[r²SCAN] BaN2Si (C2/c, No. 15): calculated band gap = 2.63 eV [lab value: BaN2Si (Cmce): band gap 4.1 eV (powder, diffuse reflectance)]
[r²SCAN] Pd2MnSn (Fm-3m): calculated band gap = 0.00 eV
[HSE] orthorhombic lanthanum gallate (Pnma, No. 62): calculated band gap = 5.42 eV [lab value: band gap 4.4 eV (orthorhombic perovskite)]
[HSE] zinc-blende beryllium telluride: calculated band gap = 2.66 eV [lab value: band gap 2.8 eV]
[r²SCAN+rVV10] Mg2AlC (P-3m1): calculated band gap = 0.00 eV
[DD-RSH-CAM with spin-orbit coupling] Cd2P2Se6 (cadmium phosphorus triselenide) (R-3, No. 148): calculated band gap = 2.48 eV [lab value: band gap 2.29 eV]
[G0W0 with spin-orbit coupling] O3Pb2Tl2 (I213, No. 199): calculated band gap = 3.38 eV
[HSE] CsAc2CuSeS3 (Cmcm): calculated band gap = 2.34 eV
[HSE] BiO2Tl (P2, No. 3): calculated band gap = 1.59 eV
[r²SCAN] HgAs2O6 (P-31m): calculated band gap = 1.50 eV
[HSE] Ca2MgN2 (I4/mmm, No. 139): calculated band gap = 0.37 eV
[HSE] ZnIn2S4 (P3m1): calculated band gap = 1.23 eV [lab value: ZnIn2S4 (phase not stated): optical gap 2.43 eV (powder, direct, hydrothermal microspheres, UV-Vis DRS Tauc plot)]
[r²SCAN+rVV10] SrBe2As2 (P-3m1): calculated band gap = 0.85 eV
[G0W0 with spin-orbit coupling] antifluorite potassium hexachloroplatinate: calculated band gap = 4.03 eV
[r²SCAN+rVV10] As2IrReTe2 (P21, No. 4): calculated band gap = 0.70 eV
[r²SCAN+rVV10] Cl7Ga2I (C2, No. 5): calculated band gap = 2.16 eV